Computed values

Q: What does r2SCAN meta-GGA give for delafossite CuCoO2 in R-3m?
A: The high-frequency dielectric constant ε∞ (r2SCAN) is 10.44.

Task: estimate the r2SCAN meta-GGA result for trigonal Be7SiN6 in P31m.
Answer: total magnetic moment per atom 0.0 Bohr magnetons per atom

Task: estimate the r²SCAN+D4 result for monoclinic TeCl2F2 in C2/c.
Answer: atomic volume 24 Å³/atom

Q: What does r2SCAN meta-GGA give for monoclinic TlCa2Nb3O10 in P21/c?
A: The total magnetic moment per atom is 0.0 Bohr magnetons per atom.

Q: What does r²SCAN+D4 give for triclinic Y2AsO3F3 in P-1?
A: The enthalpy of formation is -3.5 eV per atom.

Task: estimate the r2SCAN meta-GGA result for monoclinic SrRh2O4 in P21/m.
Answer: total magnetic moment per atom 0.0 Bohr magnetons per atom

Task: estimate the HSE06 hybrid DFT result for tetragonal K2TlCl3 in P4/mmm.
Answer: computed smallest direct band-gap energy Eg,dir 4.97 eV and computed band gap with SOC 4.06 eV

Q: What does r2SCAN meta-GGA give for hexagonal Li2Hg in P6/mmm?
A: The total magnetic moment per atom is 0.0 Bohr magnetons per atom.

Q: What does r²SCAN+rVV10 give for monoclinic HgCd3Se4 in C2/m?
A: The atomic volume is 27 Å³/atom.

Task: estimate the r²SCAN+rVV10 result for Ba2Ca2CTe2 in I4/mmm.
Answer: computed band gap Eg 0.0 eV

Q: What does perturbation theory (r²SCAN) give for ZnIn2Te4 in I-4 (temperature: 300, bands: hse06, carriers: electrons, doping: 19)?
A: The ε∞ (AMSET input) is 8.7.

Task: estimate the r²SCAN+rVV10 with independent particles and HSE06's gap, where absorption reaches 1 per μm result for orthorhombic RbK2Se3 in Amm2 (remark: by direct transitions alone, 2.22 eV above the indirect gap).
Answer: photon energy at which the absorption coefficient reaches 1 μm⁻¹ 4.00 eV

Q: What does r2SCAN meta-GGA give for LiNbSiAs in P4/nmm?
A: The volumetric mass density is 5.49 g/cm^3, the energy relative to the most stable decomposition products is 75 meV/atom, the cohesive energy Ec is 4.52 eV per atom and the Fermi-level density of states is 0.42 per eV per atom.

Task: estimate the r2SCAN meta-GGA result for RbNa5B6O12 in C2.
Answer: total magnetic moment per atom 0.0 Bohr magnetons per atom

Task: estimate the r2SCAN meta-GGA result for orthorhombic PaVB2 in Pnma.
Answer: maximum atomic magnetic moment μ_max 0.63 μ_B, μ_0M_s 0.00 T, Fermi-level spin polarization magnitude 0.0 % and ferromagnetic stabilization energy relative to the lowest competing magnetic order -6 meV per magnetic atom

Task: estimate the r2SCAN meta-GGA result for tetragonal YRu2B2 in I4/mmm.
Answer: volumetric mass density 7.05 g/cm^3, energy relative to the most stable decomposition products 63 meV/atom, cohesive energy Ec 6.37 eV per atom and Fermi-level density of states 0.37 per eV per atom

Task: estimate the r²SCAN+D4 result for cubic ZrIrBi in F-43m.
Answer: total magnetic moment per atom 0.0 Bohr magnetons per atom

Q: What does r²SCAN+rVV10 give for tetragonal SrSbF in P4/nmm?
A: The enthalpy of formation is -2.5 eV per atom.

Q: What does r2SCAN meta-GGA give for monoclinic PbCuScS3 in C2/m?
A: The volumetric mass density is 5.31 g/cm^3, the energy relative to the most stable decomposition products is 43 meV/atom and the cohesive energy Ec is 4.44 eV per atom.

Q: What does a calculation of effective masses (r²SCAN on HSE06's structure, without spin-orbit coupling) give for monoclinic NaInGe2O6 in C2/c?
A: The minimum eigenvalue of the hole effective-mass tensor is 2.58 mₑ, the effective hole mass mh* along the direction of largest mass is 10.06 mₑ, the separation ΔE between the top valence band and the next lower band at the hole band edge is 0.17 eV, the minimum CB to CB+1 separation ΔE_min around the CBM is 2.78 eV, the minimum VB1–VB2 splitting over states near the VBM is 0.06 eV and the energy separation between the CBM and the opposite-spin conduction band edge is 0.00 eV.

Q: What does r²SCAN+rVV10 give for tetragonal cadmium gallium telluride in I-42m?
A: The atomic volume is 32 Å³/atom.
In the lab, CdGa2Te4 (I-4) shows a volume of 31.32 Å³/atom (diffraction).

Q: What does a calculation of effective masses (r²SCAN on HSE06+D3's structure, without spin-orbit coupling) give for Lu2CBr2 in P-3m1?
A: The direction-averaged hole mass is 1.59 mₑ, the DOS effective mass of electrons mde is 1.44 mₑ, the r2SCAN electron effective mass mn* (minimum over directions) is 0.33 mₑ, the largest principal value of the conduction-band effective mass tensor is 1.95 mₑ, the splitting between the lowest and next conduction bands at the conduction band minimum is 3.82 eV and the density of states effective mass of holes mdh is 2.92 mₑ.

Q: What does HSE06 hybrid DFT give for SrHgSiS4 in Ama2?
A: The computed smallest direct band-gap energy Eg,dir is 3.37 eV.

Task: estimate the r2SCAN meta-GGA result for Na2Zn2O3 in C2/m.
Answer: total magnetic moment per atom 0.0 Bohr magnetons per atom